Computed values

We ran PET-OMat-S+D3(BJ) (machine-learned potential) on InMgRhTi in F-43m, cubic and found that its bulk modulus is 130 GPa. When ordered Sn₀.₈Si₀.₂S₀.₈Se₁.₂ in P3m1, trigonal is calculated with rVV10, the bulk modulus is 36 GPa. When AsAuC₂Ti₄ in P-6m2, hexagonal is calculated with DFT (PBEsol), the bulk modulus is 177 GPa. When ZrWSn2Se6S2 in C2/m is calculated with PET-MAD-S 1.6 (machine-learned potential), the bulk modulus is 34 GPa. When ordered Zn₀.₂Hg₀.₈Se₀.₄Te₀.₆ in I-4m2, tetragonal is calculated with PET-MAD-S 1.6 (machine-learned potential), the bulk modulus is 43 GPa. We ran DFT (PBEsol) on GaPt₂Ti in P6₃/mmc, hexagonal and found that its bulk modulus is 202 GPa. We ran MACE-MPA-0 (machine-learned potential) on Ge₂HgPb₃Te₆ in C2/m, monoclinic and found that its bulk modulus is 38 GPa. We ran DFT (PBEsol) on GaHfRh₂ in I4/mmm, tetragonal and found that its bulk modulus is 209 GPa. When CaGeMg in P6₃/mmc, hexagonal is calculated with HISS, the bulk modulus is 43 GPa. We ran PET-OMat-S (machine-learned potential) on BeBi₂K₄ in R-3m, rhombohedral and found that its bulk modulus is 12 GPa. When CsNa₂P in Pmmn, orthorhombic is calculated with AM05, the bulk modulus is 15 GPa. When ZnAl2SnBi4 in I-42m is calculated with DFT (PBEsol), the bulk modulus is 41 GPa. When zircon-type LuO₄P is calculated with DFT (PBEsol), the bulk modulus is 157 GPa. Experiment gives it a bulk modulus of 169.3 GPa (Hill average of elastic constants measured by Brillouin scattering). When FrKI2 in R-3m is calculated with BEEF-vdW, the bulk modulus is 9 GPa. We ran DFT (PBEsol) on BaPt4Mg in F-43m and found that its bulk modulus is 144 GPa. We ran hybrid DFT (HSE06) on CoGeRh₂Y₂ in C2/m, monoclinic and found that its bulk modulus is 141 GPa. We ran PET-MAD-S 1.6 (machine-learned potential) on ZrAlB4 in Pmmm (1 + 1 superlattice) and found that its bulk modulus is 178 GPa. We ran MACE-MPA-0 (machine-learned potential) on ordered Pt₄CoZn₀.₅Hg₀.₅ in I4/mmm, tetragonal and found that its bulk modulus is 214 GPa. We ran DFT (PBEsol) on CoPt in Pmma, orthorhombic (remark: not the ground state) and found that its bulk modulus is 247 GPa. When Ir7Al in Fm-3m is calculated with optB86b-vdW, the bulk modulus is 333 GPa. We ran DFT (PBEsol) on Cs₂O₅Se₂ in P1, triclinic and found that its bulk modulus is 9 GPa. When CuIr₂Zn₄ in Cmmm, orthorhombic is calculated with SevenNet-l3i5 (machine-learned potential), the bulk modulus is 162 GPa. When AsClI₂Mg₂Zn in Pm, monoclinic is calculated with DFT (PBEsol), the bulk modulus is 19 GPa. We ran PET-OMAD-S (machine-learned potential) on CN₃Ta₃Ti in Pm, monoclinic and found that its bulk modulus is 284 GPa. We ran SevenNet-l3i5 (machine-learned potential) on BCa₂Cu in R3m, rhombohedral and found that its bulk modulus is 23 GPa. We ran DFT (PBEsol) on Cs₃In₂O₆Tl in C2/m, monoclinic and found that its bulk modulus is 88 GPa. When CuMgTiZn in F-43m, cubic is calculated with DFT (PBEsol), the bulk modulus is 103 GPa. When OSZn₂ in I-42d, tetragonal is calculated with MACE-MPA-0 (machine-learned potential), the bulk modulus is 86 GPa. When CsCuF₅ in Immm, orthorhombic is calculated with PET-MAD-S 1.6 (machine-learned potential), the bulk modulus is 27 GPa. We ran DFT-LDA on AsBi₃GaIn₃ in R3m, rhombohedral and found that its bulk modulus is 45 GPa. When Al₂As₄In₃N in Cm, monoclinic is calculated with MACE-MPA-0 (machine-learned potential), the bulk modulus is 68 GPa. When BCuTi in P-3m1, trigonal is calculated with DFT (PBEsol), the bulk modulus is 164 GPa.